Calculated properties

| Crystal | Symmetry | System | Method | Remark | Result | measured |
|---|---|---|---|---|---|---|
| MgSc2B6 | P6/mmm, no. 191 | - | r2SCAN+SOC | - | DOS within ~0.4 eV of EF 0.209 states/eV per atom | - |
| MnGaSi(101) slab | I4/mmm, no. 139 | slab thickness = 8.7 Å | HSE06 | - | magnetization M 0.6 Bohr magnetons per atom | - |
| Y2IrNi(010) slab | P21/m, no. 11 | slab thickness = 6.1 Å | HSE06 | doubtful: it includes the strain energy of another functional's geometry | γ_surf 1.4 J m-2 | - |
| Ru2Si | - | (010) film, about 8 Å thick, with Pd for the outermost Ru | r2SCAN | - | work function 4.7 eV | - |
| FeCo3Ni12 | P4/mmm, no. 123 | - | PET-OMat-S (machine-learned potential) | - | heat of formation 0.0 eV atom⁻¹ | - |
| L12 UAl3(111) slab | - | slab thickness = 4.9 Å | MS-PBEl | not the ground state; doubtful: it includes the strain energy of another functional's geometry | γ_surf 1.6 J m-2 | - |
| Fe2CoNi3 | Cmmm, no. 65 | neutral interstitial C (C_i), 36-atom supercell | r2SCAN+rVV10 | - | DOS within ~0.4 eV of EF 0.562 states/eV per atom; spin polarisation in the vicinity of the Fermi level -51.14 %; cell spin magnetic moment 56.6 Bohr magnetons; maximum site-projected spin moment 3.052 Bohr magnetons | - |
| BaZn2Bi2(100) slab | I4/mmm, no. 139 | slab thickness = 7.5 Å | BLYP | doubtful | DOS within ~0.2 eV of EF 0.387 states/eV per atom | - |
| Ca3Pt4Ga2 | C2/m | (110) surface, 7.8 Å film | HSEsol | - | calculated bandgap energy 0.0 eV | - |
| bixbyite In2O3 | - | Ti-for-In substitution (Ti_In) (site 1 of 2), 1 of 16 replaced | SCAN+rVV10 | doubtful: it includes the strain energy of another functional's geometry | energy of substitution -3.4 eV | - |
| MoNi3 | P63/mmc, no. 194 | - | PBEsol | - | DOS within ~0.2 eV of EF 1.028 states/eV per atom; Hill shear modulus 102.3 GPa; Hill Young's modulus EH 270.8 GPa; single-crystal elastic constant C11 413.7 GPa; single-crystal elastic constant C12 211.2 GPa; single-crystal elastic constant C13 147.8 GPa | - |
| β-InSe | - | neutral interstitial Li (Li_i), 32-atom supercell | TASK | - | calculated width of the largest electronic gap close to EF 1.465 eV; calculated ε(lowest unoccupied) − ε(highest occupied) 0.000 eV | InSe (P63/mmc): band gap 1.34 eV (as the energy of the lowest free exciton, at 17 K, by optical absorption, on a single crystal) |
| Ba2Mg6Ge3 | P31m, no. 157 | neutral interstitial N (N_i), relative to the pure elements, supercell of 33 atoms | optB86b-vdW | doubtful: it includes the strain energy of another functional's geometry | formation energy E_f -1.4 eV | - |
| Al4P3As | P-4m2 | Si substituting for Al (next to 4 P), 1 in 16 | r2SCAN | - | lattice parameter along the a axis 3.917 Å; unit-cell edge length c 10.91 Å; average distance from the impurity site to the 4 nearest atoms 2.302 Å; change in cell volume per atom -0.883 % | - |
| Fe3Al2Si(10-10) slab | P63/mmc, no. 194 | slab thickness = 4.1 Å | LDA | - | magnetization M 1.0 Bohr magnetons per atom | - |
| Ti2Ag | I4/mmm, no. 139 | In-for-Ti substitution (In_Ti), 1 of 18 replaced | PBEsol | - | energy of substitution 0.0 eV | - |